Within HSE06@PBE, a (100) slab of alpha-cristobalite SiO2 [P41212] (film thickness 5.1 Å) is found to have a computed electronic band gap of 7.53 eV. Measurements on bulk SiO2 (amorphous, fused silica) find a band gap of 8.9 eV.
Within DFT-r2SCAN, MnNi2Ge2 [Cmcm] (remark: doubtful) is found to have a computed electronic band gap of 0.00 eV.
A (111) slab of La3Ga [Pm-3m] (film thickness 14.3 Å) was studied in DFT-PBE, where its computed electronic band gap equals 0.00 eV. As measured, bulk La3Ga (Cu3Au type, Pm-3m) has a band gap of 0 eV (a metal, no gap).
Within GFN1-xTB (tight binding), MoW2VS8 [Pmm2] (remark: doubtful: it relaxed to a cell whose proportions differ from the given one's by over 8%) is found to have a computed electronic band gap of 0.00 eV.
A (111) slab of L12 Au3Cu (film thickness 11.5 Å) was studied in WC, where its computed electronic band gap equals 0.00 eV. When bulk Au3Cu (ordered L1_2, Pm-3m) is measured, the band gap is 0 eV (metallic, no gap).
Within DFT-PBEsol, In3Ga2Al3P7N [Cm] is found to have a computed electronic band gap of 0.00 eV.
A free-standing 2D crystal of In5GaTe3Se3 was studied in DFT-r2SCAN, where its computed electronic band gap equals 1.81 eV.
SbVN2Cl2 [R3m] was studied in PBE+D3(BJ), where its computed electronic band gap equals 0.00 eV.
A (010) slab of Ti2HfCN2 [Imm2] (film thickness 4.3 Å) was studied in BLYP, where its computed electronic band gap equals 0.00 eV.
A sheet of α-GeSe [Pnma] (1 layer) was studied in DFT-PBE, where its computed electronic band gap equals 1.13 eV. When GeSe (Pnma) is measured, the band gap is 1.26 eV (nanostructure, 4 layers, diffuse reflectance).
Within DFT-PBE, a free-standing 2D crystal of Al2Ga2Te2SeS is found to have a computed electronic band gap of 1.62 eV.
Sn2GeSi21 [Cmm2] was studied in HSE06@PBE (remark: doubtful: the k-points may have missed a band edge, or a crossing of bands), where its computed electronic band gap equals 0.75 eV.
Within DFT (LDA), a thin (111)-oriented layer of ordered Mg0.75Cd0.25 (approx. thickness 8 Å, Ag instead of the outermost Cd) is found to have a computed electronic band gap of 0.00 eV.
Within DFT-PBEsol, a (100) slab of In3PAsSb [Imm2] (film thickness 11.1 Å) is found to have a computed electronic band gap of 0.45 eV.
A (001) slab of HfO2 [Pbca] (film thickness 5.0 Å) was studied in DFT-PBEsol, where its computed electronic band gap equals 3.19 eV. Measurements on bulk HfO2 (phase not stated) find a band gap of 5.8 eV.
A (110) slab of TaWMo [I4mm] (film thickness 6.7 Å) was studied in DFT-PBE, where its computed electronic band gap equals 0.00 eV.
Within WC, a (100) slab of TiBrCl [P4/nmm] (film thickness 11.0 Å) is found to have a computed electronic band gap of 0.56 eV.
The (11-20) surface of AuCuI2 [P3m1] (6.7 Å film) was studied in DFT-PBE, where its computed electronic band gap equals 1.70 eV.
A (0001) slab of corundum-type Ga2O3 (film thickness 9.1 Å) was studied in PW91, where its computed electronic band gap equals 2.66 eV. Experimentally, bulk Ga2O3 (α, corundum, R-3c) has a band gap of 5.1 eV.
Within DFT-r2SCAN, a (11-20) slab of NiCu3 [R-3m] (film thickness 3.7 Å) is found to have a computed electronic band gap of 0.00 eV. As measured, bulk Cu0.75Ni0.25 (alloy, Fm-3m) has a band gap of 0 eV (metallic, no gap).
Within optB88-vdW, the (010) surface of Sc3AlN4 [C2/m] (4.6 Å film) is found to have a computed electronic band gap of 0.41 eV.
Within DFT-PBEsol, rock-salt GeTe is found to have a computed electronic band gap of 0.16 eV. Experimentally, GeTe (R3m) has an optical gap of 0.8 eV (crystalline, approximate absorption edge, probably Burstein-shifted above the true gap).
The (11-20) surface of CdZnSe2 [P3m1] (4.1 Å film) was studied in HSE06@PBE, where its computed electronic band gap equals 3.29 eV. When bulk CdZnSe2 (alloy, F-43m) is measured, the band gap is 2.1 eV (experimental value quoted from Adachi's 2009 compilation).
Within DFT (LDA), the (010) surface of CoPtAl2 [Pmc21] (5.2 Å film) is found to have a computed electronic band gap of 0.00 eV.